Computed values

Crystal  Symmetry  System  Functional  Result  experimental value
K2Pd(CN)4  C2/m  -  hybrid DFT (HSE06)  high-frequency dielectric constant 2.25; lowest optical phonon frequency at Γ 53 cm^-1; maximum zone-center phonon frequency with LO-TO splitting 2264 cm^-1  -
BiBrF2  Pmmn  -  vdW-DF-cx  volume per atom 22.3 Å³/atom  -
InNa3S4Si  P21  -  DFT (r2SCAN)  ρ_calc 2.55 g/cm³; energy above the lowest-energy combination of other phases 72 meV atom⁻¹; E_coh 3.52 eV per atom  -
Ba4HfO12Sn3  Im-3m  -  DFT (r2SCAN)  volume per atom 14.2 Å³/atom  -
mercury indium selenide  C2/m  -  HSE06+D3  energy above the lowest-energy combination of other phases 27 meV atom⁻¹  -
AcLaO3  P3m1  -  hybrid DFT (HSE06)  calculated smallest valence-to-conduction band separation at the same k-point 5.37 eV; calculated band gap including spin-orbit coupling 5.06 eV; ρ_calc 7.95 g/cm³; energy above the lowest-energy combination of other phases 21 meV atom⁻¹  -
aluminium oxyhydroxide  Cmc21  -  r2SCAN+D4  formation enthalpy -2.53 eV per atom  formation enthalpy -996.1 kJ/mol (calorimetry)
Sc3Ti2N5  C2/m  -  DFT (r2SCAN)  net magnetic moment μ 0.00 Bohr magnetons per atom  -
Pt2ReW  P4/mmm  wavelength: 633, thickness: 10  DFT (PBE)  CIE 1976 a,b chroma 1; flat-surface solar absorptance 34 %; visible light transmittance of a film 10 nm thick 13 %; hyperbolic bandwidth 0.00 eV; polarization-dependent reflectance difference (633 nm) 7 points; ⟨σ_abs⟩/V over the 400–700 nm band for a small sphere in H₂O 9.2 μm² per μm³  -
YPtBi  F-43m  -  DFT (r2SCAN)  hyperbolic bandwidth 0.00 eV; CIE 1976 a,b chroma 3; lightness L* 76; CIELAB a* 0.00; CIELAB b* -3; flat-surface solar absorptance 54 %  -
lithium metathioborate  I-42d  -  G₀W₀@r2SCAN  minimum vertical band gap from one-shot GW with spin-orbit coupling 4.03 eV; calculated direct QP gap minus fundamental QP gap (G_0W_0, SOC included) 0.00 eV  -
stannite-type CoCu2S4Si  -  -  time-dependent LDA  TDDFT principal electron energy-loss peak position 20.1 eV  -
Na2PbTl  Fm-3m  -  DFT (r2SCAN)  formation enthalpy -0.17 eV per atom  -
orthorhombic ZnGeN2  Pna21  -  DFT (r2SCAN)  stabilisation energy of the polar phase relative to the non-polar reference 303.0 meV atom⁻¹; barrier height ΔE for switching the polarization from +P to −P 303.0 meV atom⁻¹  -
Cu3K2S3  P63/mcm  -  r2SCAN, for the best-conducting or the mean polarisation  first plasmon energy Ep (best-conducting or mean polarisation) 1.82 eV  -
HgPb3  Pm-3m  -  r2SCAN+rVV10  ρ_calc 11.92 g/cm³; energy above the lowest-energy combination of other phases 18 meV atom⁻¹; E_coh 2.49 eV per atom; DOS at EF 0.45 per eV per atom  -
O9P2Si2  I4/m  -  r2SCAN, of the electrons alone, at long wavelengths  refractive index n 1.489; double refraction 0.076  -
O5TeW  P2/c  -  hybrid DFT (HSE06)  calculated smallest valence-to-conduction band separation at the same k-point 3.85 eV  -
Li2S4SiSn  I-42m  -  r2SCAN+rVV10  formation enthalpy -1.01 eV per atom  -
AlC2NSc2W2  P63/mmc  -  r2SCAN, from the Fermi surface  mean plasma frequency 1.44 eV  -
ZnBe4Se5  I-4m2  temperature: 300, bands: hse06, carriers: holes, doping: 19  r2SCAN's bands fitted to HSE06's (with spin-orbit coupling)  band gap used in the calculation (HSE06 with spin-orbit coupling) 3.27 eV  -
HfZrB2O  R3m  -  DFT (r2SCAN)  volume per atom 10.8 Å³/atom  -
NbHSeS  P63mc  -  r2SCAN, averaged at 300 K  average effective mass of holes 0.90 m₀  -
HgPbPd3Se2  R-3m  -  DFT (r2SCAN)  rms Fermi velocity 4.37 10⁵ m/s; ratio of the second-smallest to the smallest plasma frequency 1.2  -